Calculated properties

In4PAs3 in P-43m by r2SCAN → lattice parameter a 6.057 angstrom, density 5.344 g cm⁻³, average distance from each atom to its closest neighbor 2.602 angstrom
In3GaTe2Se2 in P3m1, +1% uniaxial strain along [1-100] by PBE+D3(BJ) → lattice parameter a 4.132 angstrom, unit-cell parameter c 16.85 angstrom, density 5.547 g cm⁻³, average distance from each atom to its closest neighbor 2.678 angstrom, d_min(Ga–first shell) 2.607 angstrom, maximum distance from Ga to its first-shell neighbors 2.699 angstrom
columbite titanium dioxide, -1% axial strain in the [010] direction by PBE → lattice parameter a 4.600 angstrom, lattice constant b 5.520 angstrom, unit-cell parameter c 4.940 angstrom, density 4.229 g cm⁻³, average distance from each atom to its closest neighbor 1.881 angstrom, d_min(Ti–first shell) 1.881 angstrom; vs observed: TiO2 (Pbcn): a = 4.531, b = 5.501, c = 4.906 Å (powder, on the paper's own axes); unstrained TiO2 (α-PbO2 type, Pbcn): density 4350 kg/m³ (theoretical density from unit cell)
CdMgO8Zn6 in Cm by PBEsol → lattice parameter a 10.54 angstrom, lattice constant b 6.554 angstrom, unit-cell parameter c 7.735 angstrom, density 5.558 g cm⁻³, average distance from each atom to its closest neighbor 1.977 angstrom, conventional unit-cell parameter β 132.7 deg